Calculated properties

SnPtS2Se2, nanosheet by r2SCAN → a-axis length 3.690 Å, lattice parameter b 6.369 Å, avg. NN distance r_NN 2.475 Å, thickness between the outermost atoms 2.901 Å, shortest center-to-vertex distance in the Se coordination polyhedron 2.500 Å, longest Se–X distance (X = first-shell neighbor) 2.689 Å
MnC2O6 (P21/c), spins ferromagnetic by r2SCAN+D3(BJ) → a-axis length 4.705 Å, lattice parameter b 6.705 Å, unit-cell edge length c 7.726 Å, density ρ 2.421 g cm⁻³, avg. NN distance r_NN 1.351 Å, angle between the a and c axes of the conventional cell 100.1 degrees
HfZrMo2C4 (C2/m, no. 12), -1.6% biaxial strain in the (001) plane by PBEsol → a-axis length 10.34 Å, lattice parameter b 3.103 Å, unit-cell edge length c 5.538 Å, density ρ 9.672 g cm⁻³, avg. NN distance r_NN 2.183 Å, shortest center-to-vertex distance in the Mo coordination polyhedron 2.155 Å
Sr2MoCrO6 (P4/mmm, no. 123), +2% biaxial strain in the (001) plane by LDA (remark: not the ground state) → a-axis length 3.946 Å, unit-cell edge length c 7.541 Å, density ρ 5.927 g cm⁻³, avg. NN distance r_NN 2.065 Å, shortest center-to-vertex distance in the Mo coordination polyhedron 1.900 Å, longest Mo–X distance (X = first-shell neighbor) 1.973 Å
MoReS2Se2 (Cm, no. 8), +1% biaxial strain in the (100) plane by PBE+D3(BJ) → a-axis length 12.36 Å, lattice parameter b 3.197 Å, unit-cell edge length c 5.683 Å, density ρ 7.553 g cm⁻³, avg. NN distance r_NN 2.425 Å, shortest center-to-vertex distance in the Se coordination polyhedron 2.528 Å
WMoS3Se (P3m1), -4.5% biaxial strain in the (0001) plane by PBE+D3(BJ) → a-axis length 3.040 Å, unit-cell edge length c 12.46 Å, density ρ 7.575 g cm⁻³, avg. NN distance r_NN 2.400 Å, shortest center-to-vertex distance in the Se coordination polyhedron 2.507 Å, longest Se–X distance (X = first-shell neighbor) 2.507 Å
InGaSe2 (R3m, no. 160), +1.5% uniaxial strain along [1-100] by r2SCAN+D3(BJ) → a-axis length 3.920 Å, unit-cell edge length c 24.61 Å, density ρ 5.260 g cm⁻³, avg. NN distance r_NN 2.557 Å, shortest center-to-vertex distance in the In coordination polyhedron 2.613 Å, longest In–X distance (X = first-shell neighbor) 2.620 Å
rutile-type RhO2 by PBEsol → a-axis length 4.476 Å, unit-cell edge length c 3.086 Å, density ρ 7.246 g cm⁻³, avg. NN distance r_NN 1.944 Å, smallest separation between any rhodium atom and another atom 1.944 Å; vs measured: a = 4.486, c = 3.088 Å (powder), density = 7.2 g/cm³ (tetragonal, 298 K)
Al3PAs2 (I-4m2, no. 119) by PBE → a-axis length 4.002 Å, unit-cell edge length c 16.98 Å, density ρ 3.197 g cm⁻³, avg. NN distance r_NN 2.441 Å
InGa3Al2N6 (Cm, no. 8), +1% biaxial strain in the (001) plane by PBE → a-axis length 12.09 Å, lattice parameter b 3.272 Å, unit-cell edge length c 7.663 Å, density ρ 5.247 g cm⁻³, avg. NN distance r_NN 1.948 Å, shortest center-to-vertex distance in the Ga coordination polyhedron 1.939 Å
Gd3Al3B2Si (P6_3/mmc, no. 194) by PBE+U → a-axis length 3.949 Å, unit-cell edge length c 24.77 Å
Fe4CoPt2Ni (Cm, no. 8), -0.75% biaxial strain in the (001) plane by PBEsol → a-axis length 8.035 Å, lattice parameter b 3.666 Å, unit-cell edge length c 7.355 Å, density ρ 12.55 g cm⁻³, avg. NN distance r_NN 2.483 Å, shortest center-to-vertex distance in the Co coordination polyhedron 2.421 Å
KBiHf2O6 (Amm2, no. 38), at 15 GPa by PBEsol → a-axis length 8.040 Å, lattice parameter b 5.613 Å, unit-cell edge length c 5.675 Å, density ρ 9.089 g cm⁻³, avg. NN distance r_NN 2.085 Å, shortest center-to-vertex distance in the Hf coordination polyhedron 1.967 Å
Sb6S2Se3Te4 (Cm, no. 8) by PBE+D3(BJ) → a-axis length 21.26 Å, lattice parameter b 4.105 Å, unit-cell edge length c 9.843 Å, density ρ 6.118 g cm⁻³, avg. NN distance r_NN 2.872 Å, angle between the a and c axes of the conventional cell 103.0 degrees
Ba2TiMoO6 (P4/mmm, no. 123), -1.5% biaxial strain in the (001) plane by PBE → a-axis length 3.965 Å, unit-cell edge length c 8.239 Å, density ρ 6.595 g cm⁻³, avg. NN distance r_NN 2.158 Å, shortest center-to-vertex distance in the Mo coordination polyhedron 1.983 Å, longest Mo–X distance (X = first-shell neighbor) 2.081 Å
K2Tl3FeO4 (Ibam, no. 72) by PBE+U → a-axis length 6.503 Å, lattice parameter b 14.16 Å, unit-cell edge length c 12.26 Å